With r2SCAN+D3(BJ), we obtain for ordered Hf0.75Zr0.25Se2 (R-3m) an a of 7.513 Å, a lattice parameter c of 19.01 Å, a mass density of 6.744 g/cm3 and an average distance from each atom to its closest neighbor of 2.665 Å. Calculations on C12H12Br2Cl2AuN2 (P-1) (uniaxial [100] strain of -1.2%) with r2SCAN+D3(BJ) yield an a of 6.231 Å, a unit cell dimension b of 7.290 Å, a lattice parameter c of 9.596 Å, a mass density of 2.672 g/cm3, an average distance from each atom to its closest neighbor of 1.312 Å and a shortest center-to-vertex distance in the Cl coordination polyhedron of 1.720 Å. With r2SCAN, we obtain for Pd6CuAl2 (Fmmm) an a of 4.073 Å, a unit cell dimension b of 10.23 Å, a lattice parameter c of 12.20 Å, a mass density of 9.886 g/cm3 and an average distance from each atom to its closest neighbor of 2.543 Å. With HSE06, we obtain for WSnO4 (Pnna) an a of 5.636 Å, a unit cell dimension b of 11.73 Å, a lattice parameter c of 5.028 Å, a mass density of 7.323 g/cm3, an average distance from each atom to its closest neighbor of 1.890 Å and a shortest center-to-vertex distance in the Sn coordination polyhedron of 2.187 Å. In the lab, it shows a = 5.627, b = 11.649, c = 4.997 Å (diffraction, on the paper's own axes).